DFT results

GeGaSb3Te7 (P3m1, #156) by rev-vdW-DF2 => calculated energy band gap 0.00 eV
Mn2BiCl (P-6m2, #187) by HSE06 (remark: doubtful: the gap is so narrow that the bands may be crossed or inverted) => calculated smallest valence-to-conduction band gap at the same k-point 0.193 eV
ZrMoCN (P3m1), +2.25% shear strain between [11-20] and [1-100] by PBE => DOS within ~0.2 eV of EF 0.736 states/eV per atom, mean Fermi speed 3.051 10⁵ m/s, strain-induced change in total energy 2.662 meV per atom, σ_shear 3.264 GPa
CdMgZn2Se4 (P-42m, #111), +1.6% biaxial strain in the (110) plane by SCAN => electron effective mass m* 0.13 m0
W2MoReS8 (P-6m2, #187) by rSCAN => DOS within ~0.4 eV of EF 0.291 states/eV per atom
NiW (Pmm2, #25) by LDA => DOS within ~0.2 eV of EF 0.900 states/eV per atom
VNi2 (I4/mmm), on the lattice of TaNi2 by PBEsol => calculated energy band gap 0.00 eV
Y2Ni2In (P4/mbm, #127) by PBE => enthalpy of formation -0.51 eV atom⁻¹
Pb2TiSnO6 (Pmm2, #25) by HSEsol => calculated smallest valence-to-conduction band gap at the same k-point 3.347 eV
spinel cadmium thioaluminate by optB88-vdW => electron effective mass m* 0.17 m0
CoNiGeSi (Pmn21, #31), on the lattice of NiPtGeSi by PBEsol => nearest-neighbor distance averaged over all atoms 2.361 Å, average Co-site bond length (10 nearest neighbors) 2.612 Å
Sr2SiCO6 (R32, #155), +3% biaxial strain in the (0001) plane by PET-OMat-S (machine-learned potential) (remark: without LO-TO splitting) => top zone-centre optical mode 1329 cm⁻¹
yttrium iodide, ultrathin sheet by LDA => CBM depth below vacuum 3.91 eV
CdCoF4 (Cmmm, #65) by PET-OMat-S (machine-learned potential) => lowest ω_opt(Γ) (< 0 if imaginary) 38.85 cm⁻¹
rammelsbergite (nickel diarsenide) (Pnnm, #58) by WC => volume per atom 16.4 Å^3/atom; vs measured: volume 16.29 Å³/atom (diffraction)
ordered AlP0.5Sb0.5 (R3m, #160) by GW (G₀W₀@PBEsol) => calculated energy band gap 1.10 eV